Computed values

## NaReO3 [No. 221]
r2SCAN meta-GGA results
formation energy: -1.85 eV per atom

## chromic anhydride [No. 152]
r2SCAN+rVV10 results
formation energy: -1.66 eV per atom
observed: CrO3 (Ama2): formation enthalpy = -586.1 kJ/mol

## ScRuP [No. 189]
r2SCAN meta-GGA results
formation energy: -1.29 eV per atom

## Ti2AuIn [No. 139], no spin
r2SCAN meta-GGA results
formation energy: -0.34 eV per atom

## CoRh2H8 [No. 123]
r2SCAN meta-GGA results
formation energy: 0.03 eV per atom

## Te6O11Cl2 [No. 4]
r2SCAN+D4 results
formation energy: -1.05 eV per atom

## potassium metagallate [No. 33]
r2SCAN meta-GGA results
formation energy: -2.04 eV per atom

## BiIBrCl [No. 62]
r2SCAN+D4 results
formation energy: -0.81 eV per atom

## Ca3Sn4Te7 [No. 146]
r2SCAN+rVV10 results
formation energy: -0.95 eV per atom

## germanium antimonide [No. 164]
r2SCAN+rVV10 results
formation energy: 0.18 eV per atom

## K3H [P-3m1]
r2SCAN+rVV10 results
formation energy: -0.08 eV per atom

## antiperovskite Ni3PdN
r2SCAN meta-GGA results
formation energy: -0.01 eV per atom

## BiTeCl [Pnma]
r2SCAN+rVV10 results
formation energy: -0.69 eV per atom
observed: BiTeCl (P63mc): formation enthalpy = -165.2 kJ/mol (298 K, from decomposition vapour pressure data)

## ScMo2N [No. 129]
r2SCAN meta-GGA results
formation energy: -0.93 eV per atom

## ScCrC2 [No. 59]
r2SCAN meta-GGA results
formation energy: -0.37 eV per atom

## SrIn2Sn [P4/mmm]
r2SCAN meta-GGA results
formation energy: -0.40 eV per atom

## NdNiSb [No. 194]
r2SCAN+rVV10 results
formation energy: -0.93 eV per atom

## C9H [No. 12]
r2SCAN meta-GGA results
formation energy: 0.05 eV per atom

## BaCa5I6F6 [No. 25]
vdW-DF3-opt2 results
formation energy: -2.91 eV per atom

## Hf2TeI2 [No. 166]
r2SCAN+rVV10 results
formation energy: -0.67 eV per atom

## Hg3SnF6 [No. 2]
r2SCAN+rVV10 results
formation energy: -1.95 eV per atom

## SrPt2Al2 [No. 139]
DFT (PBEsol) results
formation energy: -0.96 eV per atom

## lanthanum(III) iodide [No. 63]
r2SCAN+rVV10 results
formation energy: -1.77 eV per atom
observed: formation enthalpy = -160 kcal/mol, or -1.73 eV/atom (298 K)

## Ca3MgTiN4 [No. 52]
r2SCAN meta-GGA results
formation energy: -1.27 eV per atom